With RPBE, we obtain for the (010) surface plane of MgSi [#2] (5.8 Å film) a work function φ of 3.16 eV.

Calculations on the (11-20) surface plane of HfMoFe2Sb2 [#160] (4.2 Å film) with PBEsol (remark: doubtful) yield a work function φ of 4.26 eV.

When the (111) surface of Ag (Fm-3m) is measured, the work function is 4.6 eV (fcc, (111) face, 300 K, UPS secondary electron cutoff). With LDA, we obtain for the (111) surface plane of fcc Ag (21.5 Å film) a work function φ of 4.90 eV.

Calculations on the (010) surface of NiSb2 [Pnnm] (15.9 Å film) with PBE yield a work function φ of 4.43 eV.

With r2SCAN, we obtain for the (100) surface plane of ThRu2Ge2 [#139] (6.4 Å film) a work function φ of 4.13 eV.

Calculations on the (100) surface plane of CaZrAl2Pb2 [#107] (4.3 Å film) with PBEsol yield a work function φ of 3.47 eV.

Calculations on a (001) slab of HfC (about 12 Å thick, with Zr for the outermost Hf) with PBE yield a work function φ of 3.96 eV.

Calculations on the (110) surface plane of TiCu2Al [#99] (10.3 Å film) with PBE yield a work function φ of 4.23 eV.

Calculations on a (100) slab of NiCu (about 8 Å thick ({111} on the underlying cubic axes), with Fe for the outermost Cu) with PBEsol yield a work function φ of 5.12 eV.

With r2SCAN, we obtain for a (10-10) slab of AuS (about 10 Å thick) a work function φ of 5.78 eV.

Calculations on the (010) surface of orthorhombic TiNiSi [Pnma] (5.5 Å film) with PW91 yield a work function φ of 4.17 eV.

With PBEsol, we obtain for the (11-20) surface plane of ordered Ta0.5Nb0.5C [#187] (3.7 Å film) (remark: doubtful) a work function φ of 4.07 eV.

With LDA, we obtain for the (11-20) surface of Ti2C [R-3m] (6.2 Å film) a work function φ of 2.83 eV.

Calculations on the (100) surface plane of Sr2Pt2Cd [#71] (6.8 Å film) with r2SCAN yield a work function φ of 3.16 eV.

With LDA, we obtain for the (010) surface plane of NiAl3 [#12] (4.2 Å film) a work function φ of 4.49 eV.

With PBEsol, we obtain for the (100) surface plane of Pd3Ag [#139] (3.9 Å film) a work function φ of 5.06 eV.

With PBEsol, we obtain for the (001) surface plane of W2MoSi6 [#21] (6.6 Å film) a work function φ of 4.35 eV.

Calculations on the (100) surface plane of rutile-type CrO2 (8.9 Å film) with vdW-DF-cx yield a work function φ of 6.01 eV.

Calculations on a (001) film of W (about 8 Å thick, with Mo for the outermost W) with PBE+rVV10L yield a work function φ of 4.37 eV.

With r2SCAN, we obtain for the (11-20) surface of TiClF [P63/mmc] (4.0 Å film) (remark: doubtful) a work function φ of 4.02 eV.

Calculations on the (010) surface plane of Fe3CoNi2 [#12] (3.6 Å film) with PBE yield a work function φ of 4.60 eV.

With r2SCAN, we obtain for the (10-10) surface plane of SrCu4As2 [#166] (4.9 Å film) a work function φ of 4.02 eV.

With WC, we obtain for the (110) surface plane of TiAg [#129] (8.0 Å film) a work function φ of 3.59 eV.

In the lab, the (110) surface of Pd (Fm-3m) shows a work function of 5.2 eV ((110) face). With PBEsol, we obtain for the (110) surface of Pd [Fm-3m] (9.6 Å film) a work function φ of 5.00 eV.

Calculations on a two-dimensional crystal of ordered W0.5Mo0.5Te2 [#31] (1 layer) with PBE yield a work function φ of 4.37 eV.

With r2SCAN, we obtain for the (100) surface plane of PtCu2 [#139] (6.9 Å film) a work function φ of 4.55 eV.

With PBE, we obtain for the (100) surface plane of RuNiGe2 [#4] (4.8 Å film) a work function φ of 4.47 eV.

Calculations on a (100) slab of Cu3Si (about 7 Å thick) with PBEsol yield a work function φ of 4.68 eV.

Calculations on the (010) surface plane of Mo3Al [#71] (8.8 Å film) with PBE yield a work function φ of 4.73 eV.

Calculations on the (010) surface plane of NbW2Mo [#35] (9.0 Å film) with r2SCAN yield a work function φ of 4.68 eV.

Calculations on the (11-20) surface of Hf2Zr2CN3 [R3m] (4.8 Å film) with r2SCAN yield a work function φ of 3.23 eV.

With AM05, we obtain for the (100) surface plane of NbAs2 [#12] (12.2 Å film) a work function φ of 4.43 eV.